crystal	space group	case	method	remark	result	experiment
hcp Hf	P63/mmc	+2% biaxial strain in the (0001) plane, other dimensions held	DFT (PBEsol)	-	average DOS within approximately ±0.2 eV of the Fermi level 0.791 states/eV per atom; mean Fermi speed 4.019 10⁵ m/s; polarization-averaged intraband plasma energy 4.237 eV; in-plane Drude plasma frequency 4.226 eV; Drude ħω_p (c-axis component) 4.260 eV; bulk resistivity × MFP, directional mean 13.45 10⁻¹⁶ Ω m²	-
calcium palladium arsenide (CaPd2As2)	I4/mmm	at the lattice parameters of SrPd2As2	DFT (PBEsol)	-	average DOS within approximately ±0.2 eV of the Fermi level 0.382 states/eV per atom	-
L12 Ag3In	-	-	r²SCAN+D3(BJ)	doubtful	average DOS within approximately ±0.2 eV of the Fermi level 0.284 states/eV per atom	-
intermetallic Al2Ti	Immm	at the lattice parameters of Al2Cu	DFT (PBEsol)	-	average DOS within approximately ±0.2 eV of the Fermi level 1.157 states/eV per atom; mean Fermi speed 2.770 10⁵ m/s	-
omega-titanium	-	uniaxially strained by -1% along [1-100]	DFT (PBEsol)	-	average DOS within approximately ±0.2 eV of the Fermi level 0.946 states/eV per atom; mean Fermi speed 2.335 10⁵ m/s; polarization-averaged intraband plasma energy 3.319 eV; bulk resistivity × MFP, directional mean 13.70 10⁻¹⁶ Ω m²; total energy per atom referenced to zero strain 0.890 meV per atom; uniaxial tensile stress (negative in compression) -1.651 GPa	unstrained Ti (P63/mmc): plasma energy 2.52 eV (Drude fit by eye to infrared optical constants)
phi-AgIn2	-	-	DFT (PBE)	-	average DOS within approximately ±0.2 eV of the Fermi level 0.416 states/eV per atom	-
AlB2-type titanium diboride	-	-	DFT-LDA	-	average DOS within approximately ±0.2 eV of the Fermi level 0.124 states/eV per atom	-
rock-salt lanthanum monotelluride	-	-	r2SCAN meta-GGA	-	average DOS within approximately ±0.2 eV of the Fermi level 0.681 states/eV per atom; mean Fermi speed 6.632 10⁵ m/s; polarization-averaged intraband plasma energy 4.960 eV; bulk resistivity × MFP, directional mean 14.12 10⁻¹⁶ Ω m²	-
iridium(IV) oxide	P42/mnm	under biaxial strain of +2.4% in the (001) plane	r2SCAN meta-GGA	-	average DOS within approximately ±0.2 eV of the Fermi level 0.510 states/eV per atom; total energy per atom referenced to zero strain 17.36 meV per atom; mean in-plane normal stress in the tension-positive convention 10.46 GPa	-
intermetallic LiMgAgSn	F-43m	-	DFT-LDA	-	average DOS within approximately ±0.2 eV of the Fermi level 0.175 states/eV per atom; mean Fermi speed 8.858 10⁵ m/s; Hill-averaged shear modulus GH 20.94 GPa; Young's modulus E in the Hill approximation 56.81 GPa; single-crystal elastic constant C11 71.97 GPa; single-crystal elastic constant C12 62.98 GPa	-
B2 cobalt monoaluminide	Pm-3m	under biaxial strain of +1.5% in the (111) plane	BLYP	-	average DOS within approximately ±0.2 eV of the Fermi level 0.503 states/eV per atom; mean Fermi speed 2.911 10⁵ m/s; polarization-averaged intraband plasma energy 3.933 eV; in-plane Drude plasma frequency 3.932 eV; Drude ħω_p (c-axis component) 3.935 eV; bulk resistivity × MFP, directional mean 17.03 10⁻¹⁶ Ω m²	-
hafnium niobium carbide (HfNbC)	R3m	-	DFT (PBE)	-	average DOS within approximately ±0.2 eV of the Fermi level 0.658 states/eV per atom; mean Fermi speed 3.833 10⁵ m/s	-
scandium silver nitride (Sc3AgN)	Pm-3m	at the lattice parameters of Sc3InN	DFT-LDA	-	average DOS within approximately ±0.2 eV of the Fermi level 1.436 states/eV per atom	-
B2 RuV	-	-	DFT (PBEsol)	-	average DOS within approximately ±0.2 eV of the Fermi level 1.530 states/eV per atom; mean Fermi speed 3.141 10⁵ m/s; polarization-averaged intraband plasma energy 6.037 eV; bulk resistivity × MFP, directional mean 5.059 10⁻¹⁶ Ω m²	-
L21 AlCu2Zr	-	-	r²SCAN+SOC	-	average DOS within approximately ±0.2 eV of the Fermi level 0.292 states/eV per atom; mean Fermi speed 7.695 10⁵ m/s	-
ZrTiC	R3m	-	DFT-LDA	-	average DOS within approximately ±0.2 eV of the Fermi level 0.508 states/eV per atom; mean Fermi speed 3.368 10⁵ m/s	-
L12 Pd3Ti	Pm-3m	-	DFT (PBEsol)	doubtful	average DOS within approximately ±0.2 eV of the Fermi level 0.314 states/eV per atom	-
Heusler LuPbPd2	Fm-3m	-	DFT-LDA	-	average DOS within approximately ±0.2 eV of the Fermi level 0.439 states/eV per atom; mean Fermi speed 6.152 10⁵ m/s	-
intermetallic SrGa4	I4/mmm	-	r2SCAN meta-GGA	-	average DOS within approximately ±0.2 eV of the Fermi level 0.185 states/eV per atom	-
W2Ta	I4/mmm	on the lattice of W2Mo	PBE+SOC	-	average DOS within approximately ±0.2 eV of the Fermi level 0.395 states/eV per atom; mean Fermi speed 7.896 10⁵ m/s	-
B1 tantalum(IV) carbide	-	under biaxial strain of +1% in the (001) plane	r2SCAN meta-GGA	-	average DOS within approximately ±0.2 eV of the Fermi level 0.310 states/eV per atom; mean Fermi speed 9.808 10⁵ m/s; polarization-averaged intraband plasma energy 8.333 eV; in-plane Drude plasma frequency 8.319 eV; Drude ħω_p (c-axis component) 8.363 eV; bulk resistivity × MFP, directional mean 7.082 10⁻¹⁶ Ω m²	unstrained TaC (Fm-3m): plasma energy 7.9 eV (fit to optical phase data)
intermetallic NbRh2Al	P4/mmm	-	DFT (PBEsol)	-	average DOS within approximately ±0.2 eV of the Fermi level 0.543 states/eV per atom; mean Fermi speed 5.675 10⁵ m/s; Hill-averaged shear modulus GH 114.9 GPa; Young's modulus E in the Hill approximation 295.7 GPa; single-crystal elastic constant C11 401.8 GPa; single-crystal elastic constant C12 122.5 GPa	-
lanthanum nickel phosphide (LaNi2P2)	I4/mmm	-	DFT (PBEsol)	-	average DOS within approximately ±0.2 eV of the Fermi level 0.363 states/eV per atom; Hill-averaged shear modulus GH 85.52 GPa; Young's modulus E in the Hill approximation 212.9 GPa; single-crystal elastic constant C11 268.1 GPa; single-crystal elastic constant C12 79.14 GPa; single-crystal elastic constant C13 96.68 GPa	-
lutetium rhodium boride (LuRh3B)	Pm-3m	at the lattice parameters of ScRh3B	DFT-LDA	-	average DOS within approximately ±0.2 eV of the Fermi level 0.605 states/eV per atom	-